Simulation summary

crystal & space group & system & functional & remark & result & observed \\
\hline
tetragonal TiPd$_2$Zn & P4/mmm & +1% (001) biaxial strain & RPBE & - & average DOS within approximately ±0.2 eV of the Fermi level 0.945 states/eV per atom; Fermi velocity averaged over the Fermi surface 2.717 10⁵ m/s; strain energy 1.981 meV per atom; average in-plane normal stress (+ tensile, − compressive) 1.956 GPa & - \\
trigonal SrGaAl$_2$Si & P$\bar{3}$m1 & under uniaxial strain of +2% in the [1$\bar{1}$00] direction & r2SCAN & - & average DOS within approximately ±0.2 eV of the Fermi level 0.303 states/eV per atom; strain energy 2.005 meV per atom; uniaxial stress (+ tensile, − compressive) 1.401 GPa & - \\
orthorhombic TaSi$_4$C$_5$ & Imm2 & - & r2SCAN & - & average DOS within approximately ±0.2 eV of the Fermi level 0.183 states/eV per atom & - \\
tetragonal FeCo$_2$Pd & P4/mmm & in the unit cell of FeCo$_2$Ni & LDA & - & average DOS within approximately ±0.2 eV of the Fermi level 0.963 states/eV per atom; Fermi velocity averaged over the Fermi surface 3.191 10⁵ m/s; spin polarization around the Fermi energy -34.43 %; highest spin magnetic moment among all atomic sites 2.510 μB & - \\
cubic HfSb & Pm$\bar{3}$m & in the unit cell of HfPb & r2SCAN & - & average DOS within approximately ±0.2 eV of the Fermi level 1.056 states/eV per atom; Fermi velocity averaged over the Fermi surface 4.716 10⁵ m/s & - \\
Cu2HfVO4 & P4/mmm & - & PBEsol & - & average DOS within approximately ±0.2 eV of the Fermi level 0.345 states/eV per atom; spin polarization around the Fermi energy 35.63 %; highest spin magnetic moment among all atomic sites 2.086 μB & - \\
Zr2Sn2Te3Se5 & - & sheet & PW91 & - & average DOS within approximately ±0.2 eV of the Fermi level 0.203 states/eV per atom & - \\
Co2PtNi & Cmmm & - & PBE & - & average DOS within approximately ±0.2 eV of the Fermi level 1.146 states/eV per atom; Fermi velocity averaged over the Fermi surface 3.073 10⁵ m/s; spin polarization around the Fermi energy -70.99 %; highest spin magnetic moment among all atomic sites 1.765 μB; direction-averaged Drude plasma frequency 6.165 eV; product of resistivity and electron mean free path, averaged over directions 6.526 10⁻¹⁶ Ω m² & - \\
rhombohedral HTaS$_3$ & R3m & under an applied pressure of 2 GPa & r2SCAN & - & average DOS within approximately ±0.2 eV of the Fermi level 0.370 states/eV per atom & - \\
AuBSe2 & P3m1 & - & PBEsol & - & average DOS within approximately ±0.2 eV of the Fermi level 0.254 states/eV per atom & - \\
V2Te3 & R-3 & +2% biaxial strain in the (0001) plane, other dimensions held & optB86b-vdW & - & average DOS within approximately ±0.2 eV of the Fermi level 1.032 states/eV per atom; spin polarization around the Fermi energy 93.27 %; highest spin magnetic moment among all atomic sites 2.074 μB & - \\
rhombohedral Co$_3$Pd & R$\bar{3}$m & - & LDA & - & average DOS within approximately ±0.2 eV of the Fermi level 1.145 states/eV per atom; Fermi velocity averaged over the Fermi surface 2.929 10⁵ m/s; spin polarization around the Fermi energy -69.43 %; highest spin magnetic moment among all atomic sites 1.689 μB & - \\
orthorhombic HfVSe$_4$ & Cmmm & - & r2SCAN & - & average DOS within approximately ±0.2 eV of the Fermi level 0.430 states/eV per atom; spin polarization around the Fermi energy 73.92 %; highest spin magnetic moment among all atomic sites 1.658 μB & - \\
trigonal SnTaS$_4$ & P3m1 & - & r2SCAN & - & average DOS within approximately ±0.2 eV of the Fermi level 0.322 states/eV per atom & - \\
orthorhombic Ta$_2$VC$_3$ & Immm & - & r2SCAN & - & average DOS within approximately ±0.2 eV of the Fermi level 0.422 states/eV per atom & - \\
orthorhombic CoPtNiAl$_3$ & Amm2 & - & PBEsol & - & average DOS within approximately ±0.2 eV of the Fermi level 0.537 states/eV per atom; spin polarization around the Fermi energy -14.87 %; highest spin magnetic moment among all atomic sites 0.569 μB & - \\
trigonal HgMg$_2$Se$_3$ & P$\bar{3}$m1 & in the unit cell of PbMg$_2$Se$_3$ & LDA (VWN) & doubtful & average DOS within approximately ±0.2 eV of the Fermi level 0.122 states/eV per atom & - \\
hexagonal Ru$_2$Co & P$\bar{6}$2m & - & vdW-DF & - & average DOS within approximately ±0.2 eV of the Fermi level 1.204 states/eV per atom & - \\
L10 CoPt & P4/mmm & - & RPBE & - & average DOS within approximately ±0.2 eV of the Fermi level 1.144 states/eV per atom; Fermi velocity averaged over the Fermi surface 3.688 10⁵ m/s; spin polarization around the Fermi energy -67.03 %; highest spin magnetic moment among all atomic sites 1.917 μB & ordered moment 1.7 μB (for Co, on a powder) \\
tetragonal HfZrAs$_3$Se & P4mm & - & LDA & - & average DOS within approximately ±0.2 eV of the Fermi level 0.192 states/eV per atom; arithmetic mean of the Voigt and Reuss shear moduli 68.96 GPa; Young's modulus (Voigt–Reuss–Hill average) 175.4 GPa; elastic constant C$_{11}$ 193.0 GPa; elastic constant C$_{12}$ 112.3 GPa; elastic constant C$_{13}$ 72.82 GPa & - \\
cubic Na$_2$CdGe & F$\bar{4}$3m & - & PBEsol & - & average DOS within approximately ±0.2 eV of the Fermi level 0.125 states/eV per atom & - \\
tetragonal TiNb$_3$CN$_3$ & P4/mmm & -2% (001) biaxial strain & r2SCAN & doubtful: the k-mesh, or the interpolation on it, may be too coarse & average DOS within approximately ±0.2 eV of the Fermi level 0.418 states/eV per atom & - \\
V2O5 & I4/mmm & - & PW91 & - & average DOS within approximately ±0.2 eV of the Fermi level 0.309 states/eV per atom & - \\
TiVCN & P4/mmm & - & LDA & - & average DOS within approximately ±0.2 eV of the Fermi level 0.528 states/eV per atom; Fermi velocity averaged over the Fermi surface 4.918 10⁵ m/s & - \\
hexagonal Ru$_6$BSi$_2$ & P$\bar{6}$2m & in the unit cell of Ni$_6$BSi$_2$ & PBE & - & average DOS within approximately ±0.2 eV of the Fermi level 0.710 states/eV per atom & - \\
tetragonal TiMo$_5$ & P4/mmm & under uniaxial strain of +1% in the [100] direction & PBE & doubtful: the k-mesh, or the interpolation on it, may be too coarse & average DOS within approximately ±0.2 eV of the Fermi level 0.556 states/eV per atom & - \\
CaCu5-type LaCo$_5$ & P6/mmm & +1% (0001) biaxial strain & LDA & - & average DOS within approximately ±0.2 eV of the Fermi level 1.801 states/eV per atom; spin polarization around the Fermi energy -76.58 %; highest spin magnetic moment among all atomic sites 1.485 μB & unstrained LaCo5 (P6/mmm): ordered moment 1.6 μB (for Co, 293 K, time-of-flight neutron powder diffraction) \\
Rh3Pb2Se2 & R-3m & - & PBE & - & average DOS within approximately ±0.2 eV of the Fermi level 0.468 states/eV per atom & - \\
B2 cobalt monosilicide & - & - & PBE & - & average DOS within approximately ±0.2 eV of the Fermi level 0.830 states/eV per atom; Fermi velocity averaged over the Fermi surface 2.490 10⁵ m/s; spin polarization around the Fermi energy -57.83 %; highest spin magnetic moment among all atomic sites 0.603 μB & - \\
trigonal Zr$_2$TiSe$_6$ & P$\bar{3}$m1 & - & r2SCAN & - & average DOS within approximately ±0.2 eV of the Fermi level 0.371 states/eV per atom & - \\
LaCo2B2 & I4/mmm & - & PBEsol & - & average DOS within approximately ±0.2 eV of the Fermi level 0.437 states/eV per atom & - \\
Bi2TiAlO6 & I4/m & at 6 GPa & rSCAN & doubtful & average DOS within approximately ±0.2 eV of the Fermi level 0.331 states/eV per atom & - \\